Zr4Ru7Si2Sb2 (Cmm2); DFT (PBEsol); shear modulus: 88 GPa; Young's modulus of elasticity: 231 GPa
Mg4MnTaN6 (C2/m); r2SCAN meta-GGA; shear modulus: 135 GPa; Young's modulus of elasticity: 326 GPa
CsPt5Ga8 (P-3m1); r2SCAN meta-GGA; shear modulus: 19 GPa; Young's modulus of elasticity: 52 GPa
Sc3Hf2Pt2Cu3Sn5 (C2); r2SCAN meta-GGA; shear modulus: 66 GPa; Young's modulus of elasticity: 165 GPa
CaVSiO4 (Pnma); r2SCAN meta-GGA; shear modulus: 53 GPa; Young's modulus of elasticity: 139 GPa
RuRh2 (P-3m1); DFT (PBEsol); shear modulus: 136 GPa; Young's modulus of elasticity: 355 GPa
ScS2 (P-1); r2SCAN meta-GGA; shear modulus: 34 GPa; Young's modulus of elasticity: 87 GPa
RbHf2Zr3N6 (P-3m1); r2SCAN meta-GGA; shear modulus: 106 GPa; Young's modulus of elasticity: 266 GPa
YbGaAlSe2S2 (P4); r2SCAN meta-GGA; shear modulus: 23 GPa; Young's modulus of elasticity: 59 GPa
Si4B4O7N4H2 (Pm); r2SCAN meta-GGA; shear modulus: 27 GPa; Young's modulus of elasticity: 66 GPa
Ni6Ag3Cd2In13 (P3m1); r2SCAN meta-GGA; shear modulus: 37 GPa; Young's modulus of elasticity: 97 GPa
Li2CaSiO4 (I-42m); r2SCAN meta-GGA; shear modulus: 60 GPa; Young's modulus of elasticity: 151 GPa
ilmenite-type calcium tin oxide; r2SCAN meta-GGA; shear modulus: 61 GPa; Young's modulus of elasticity: 160 GPa [experimental value: CaSnO3 (Pnma): shear modulus = 89.3 GPa (powder, ultrasonic interferometry)]
PdCuAl2 (Fm-3m); r2SCAN meta-GGA; shear modulus: 54 GPa; Young's modulus of elasticity: 144 GPa
CsMg4As3 (P4/mmm); r2SCAN meta-GGA; shear modulus: 20 GPa; Young's modulus of elasticity: 49 GPa
monoclinic scandium oxyfluoride (P21/c); r2SCAN meta-GGA; shear modulus: 69 GPa; Young's modulus of elasticity: 181 GPa
Sc2Tc3Ge (P63/mmc); r2SCAN meta-GGA; shear modulus: 59 GPa; Young's modulus of elasticity: 158 GPa
V2OF8 (Cc); r²SCAN+U+rVV10; shear modulus: 16 GPa; Young's modulus of elasticity: 39 GPa
La3ZnAlS7 (P63); r²SCAN+rVV10; shear modulus: 32 GPa; Young's modulus of elasticity: 81 GPa
Ir3ZnGa2 (P-3m1); r2SCAN meta-GGA; shear modulus: 106 GPa; Young's modulus of elasticity: 277 GPa
W3Ni2Ir3 (Amm2); r2SCAN meta-GGA; shear modulus: 152 GPa; Young's modulus of elasticity: 396 GPa
Mn4AlB5 (Cmcm); r2SCAN meta-GGA; shear modulus: 152 GPa; Young's modulus of elasticity: 346 GPa
CdScHf2N2 (P63/mmc); DFT-LDA; shear modulus: 106 GPa; Young's modulus of elasticity: 263 GPa
VMo2S4 (C2/m); r2SCAN meta-GGA; shear modulus: 70 GPa; Young's modulus of elasticity: 169 GPa